DFT results

HSE12 run on gallium(I) tetrachloroaluminate(001) slab [P2₁/c, no. 14], 14.1 Å film finished: ionisation energy = 7.85 eV
HSE06@PBE run on CaZn2P2 [P-3m1], (10-11) surface, 12.3 Å film finished: ionisation energy = 5.31 eV; vs experimental value: CaZn2P2 (P-3m1): ionisation energy = 5 eV (powder, photoelectron yield spectroscopy)
PBEsol run on N₃TaZr(100) slab [Pnma, no. 62], 5.7 Å film finished: ionisation energy = 5.64 eV
PBEsol run on CuS₂Y(112̄0) slab [P3m1, no. 156], 3.9 Å film finished: ionisation energy = 4.90 eV
rSCAN run on Cu2ZnGeS2Se2 [Pmn21], (110) surface, 10.0 Å film finished: ionisation energy = 5.11 eV
vdW-DF2 run on Cd₅MgTe₆(010) slab [Cm, no. 8], 13.7 Å film finished: ionisation energy = 5.65 eV
r2SCAN run on Ga2AsSb [Pmn21], (100) surface, 4.2 Å film finished: ionisation energy = 5.25 eV
AM05 run on lanthanum lutetium oxide(112̄0) slab [P3m1, no. 156], 5.6 Å film finished: ionisation energy = 3.64 eV
r²SCAN+rVV10 run on GeI₂La₂ [P3̄m1, no. 164], free-standing 2D crystal, 3 layers finished: ionisation energy = 5.07 eV
HISS+SOC run on BrSbSr₂(101) slab [I4₁/amd, no. 141], 11.6 Å film finished: ionisation energy = 3.36 eV
LAK run on InGaAl3P5 [R3m], (11-20) surface, 3.9 Å film finished: ionisation energy = 6.20 eV
EV93 run on RhGaSe3, sheet finished: ionisation energy = 5.18 eV
PBEsol run on RbY2TlS4 [P-6m2], (11-20) surface, 4.0 Å film finished: ionisation energy = 5.26 eV
HSE06 run on Cu2SnTe3 [Imm2], (100) surface, 4.3 Å film finished: ionisation energy = 5.08 eV
r²SCAN+D3(BJ) run on Hf₄S₄Se₆Zr [Cm, no. 8], free-standing 2D crystal, 2 layers finished: ionisation energy = 6.08 eV
r2SCAN run on Ga5AlN3Sb3 [Cm], (010) surface, 11.1 Å film finished: ionisation energy = 4.96 eV